{"formula": "BaSeBr", "sg": "Immm, orthorhombic", "case": "on the lattice of BaSBr", "xc": "WC", "theoretical lowest direct bandgap [eV]": 1.699}
{"formula": "ZnGe", "sg": "Cm", "xc": "HSE06", "mean atomic volume [Å³/atom]": 20.2}
{"formula": "BeSe", "sg": "P42/mnm", "case": "-1% uniaxial strain along [001]", "xc": "PBEsol0", "theoretical lowest direct bandgap [eV]": 4.992, "elastic strain energy [meV per atom]": 0.905, "applied uniaxial stress (σ > 0 for tension) [GPa]": -1.474, "experiment": "unstrained BeSe (zincblende, F-43m): smallest direct gap 5.5 eV (direct gap at zone centre)"}
{"formula": "PbMgCd2TeSSe2", "sg": "P1, triclinic", "xc": "r2SCAN", "ΔEf [eV per atom]": -0.80}
{"formula": "VMn3", "sg": "Pm-3m, cubic", "xc": "PBEsol", "ΔEf [eV per atom]": 0.04}
{"formula": "CaBi2O6", "sg": "P-31m, trigonal", "case": "+1% biaxial strain in the (0001) plane, other dimensions held", "xc": "PBEsol", "theoretical band-gap energy [eV]": 0.98}
{"formula": "MgPtCuIn", "sg": "F-43m, cubic", "xc": "SG4", "ΔEf [eV per atom]": -0.40}
{"formula": "Y3ZnCu2", "sg": "P4/mmm, tetragonal", "xc": "optB88-vdW", "mean atomic volume [Å³/atom]": 21.3}
{"formula": "rock-salt YN", "sg": "Fm-3m", "case": "+1.5% uniaxial strain along [001]", "xc": "HSE06", "lowest optical-branch frequency at the BZ center (negative for an imaginary mode) [cm^-1]": 141.0}
{"formula": "MgZn4S5", "sg": "I-4m2, tetragonal", "xc": "PBEsol", "elastic modulus C13 [GPa]": 61.52, "elastic modulus C33 [GPa]": 100.3, "elastic modulus C44 [GPa]": 39.39, "ν_VRH": 0.323, "polycrystalline longitudinal elastic wave velocity vl [km s⁻¹]": 5.516, "polycrystalline shear wave velocity [km s⁻¹]": 2.820}
{"formula": "AgTlSe", "sg": "Pnma, orthorhombic", "case": "-0.8% biaxial strain in the (010) plane", "xc": "PBEsol", "mean atomic volume [Å³/atom]": 23.2, "experiment": "unstrained AgTlSe (Pnma): volume 25.11 Å³/atom (diffraction)"}
{"formula": "ZrTi3N2S2", "sg": "P3m1, trigonal", "xc": "HSE12s", "theoretical band-gap energy [eV]": 0.00}